formula  space group  case  theory  remark  result  experimental value
PbInF7  P21  -  r2SCAN+rVV10, averaged at 300 K  -  mean hole mass 12.42 mₑ  -
(111)-oriented PtIn2 surface  No. 225  -  PET-MAD, on a structure that it relaxed and DFT didn't  -  adsorption energy of H by a learned potential, which relaxed the structure -0.14 eV; adsorption energy of CO by a learned potential, which relaxed the structure -0.71 eV; adsorption energy of H less that of CO by a learned potential, which relaxed the structure 0.57 eV  -
(01-12)-oriented IrPtSi3 surface  No. 164  -  r2SCAN meta-GGA  -  surface energy 1.41 J/m2  -
5 µm thick 2H-BP layer with a doping concentration of 1 × 10¹⁷ cm⁻³  -  -  VASP (PBE)  an upper limit  log10 of the tunnelling current at breakdown -20 A/cm²  -
(110)-oriented cadmium silicon phosphide chalcopyrite surface  -  -  HSE06, with the vacuum from r2SCAN+rVV10  -  ionisation energy by HSE06 5.81 eV; electron affinity by HSE06 3.83 eV  -
BaRh2B2  No. 70  -  DFT (PBEsol)  -  density 7.78 g/cm³; states at Fermi level 0.25 per eV per atom  -
(001)-oriented NaCeNTe surface  No. 129  -  r2SCAN+rVV10  -  ionization energy 2.31 eV  -
U2Pt2In  No. 127  -  r2SCAN meta-GGA  -  volume 22.6 Å³/atom  -
ordered In0.5Al0.5I2  No. 82  -  r2SCAN+rVV10  -  density 4.38 g/cm³; energy above competing phases 36 meV/atom; cohesive energy 2.69 eV/atom  -
(001)-oriented Pt4TlAs4P2 surface  No. 9  -  r2SCAN meta-GGA  -  adsorption energy of C by r2SCAN 3.56 eV; adsorption energy of CH3 by r2SCAN -0.17 eV; adsorption energy of C less that of CH3 by r2SCAN 3.72 eV  -
PtTl2  No. 140  -  DFT (PBE)  -  energy of formation -0.05 eV/atom  -
(010)-oriented lutetium monosilicide surface  No. 63  -  DFT (PBE)  -  surface energy 1.18 J/m2  -
La2Rh5B4  No. 69  -  r2SCAN meta-GGA  -  energy of formation -0.76 eV/atom  -
CsNa2BO3  Pmmn  -  r2SCAN meta-GGA  -  energy of formation -2.13 eV/atom  -
TiC/HfO2/SiO2 (t_HfO2 = 2.8 nm, t_SiO2 = 0.4 nm, O plane with 3 N, contact plane with 4 W)  -  -  Ours   (PBE)  -  threshold voltage 0.107 V; channel charge 10.1 10¹²/cm²; effective work function 4.31 eV; work of separation 6.44 J/m²  -
MnCu4In  P63mc  (10-10) surface  RPBE  -  adsorption energy of OH by RPBE -0.42 eV; adsorption energy of Cl by RPBE -1.24 eV; adsorption energy of Cl less that of OH by RPBE -0.82 eV  -
A15 Nb3Rh  -  -  DFT (PBE)  -  volume 17.2 Å³/atom  volume 16.73 Å³/atom (diffraction)
CsNaS  P4/nmm  -  r2SCAN+rVV10  -  energy of formation -1.33 eV/atom  -
příbramite (CuSbSe2)  Pnma  -  r2SCAN meta-GGA  -  computed band gap 0.49 eV  band gap 1.09 eV (approximate value)
Si–30% Ge alloy with boron doping of 10^19.25 cm⁻³, grown at 900 °C under a hydrogen partial pressure of 10^0 bar and post-annealed at 625 °C  -  -  VASP (PBEsol with hybrid band edges)  -  log10 of the holes per cm³ 19.25; supersaturation -0.0359 eV  -
LaYHf2Be5  P-3m1  -  r2SCAN meta-GGA  -  largest atomic moment 0.19 μB; magnetisation 0.00 T; size of the spin polarisation at Fermi level 0.0 %; lead of parallel spins over the best other order -1.6 meV per magnetic atom  -
ordered Ni2Ge0.5Si0.5  No. 189  -  r2SCAN meta-GGA  -  energy of formation -0.40 eV/atom  -
Be-doped (10^19 cm⁻³) GaAs alloyed with 35% AlAs and grown at 875 °C with an anion share of 0.6  -  -  VASP (PBEsol with hybrid band edges)  -  log10 of the holes per cm³ 19.00; acceptor level 0.0373 eV; supersaturation -0.377 eV  -
BiIO6  No. 146  -  r2SCAN+rVV10  -  exfoliation energy 15.1 meV/Å²  -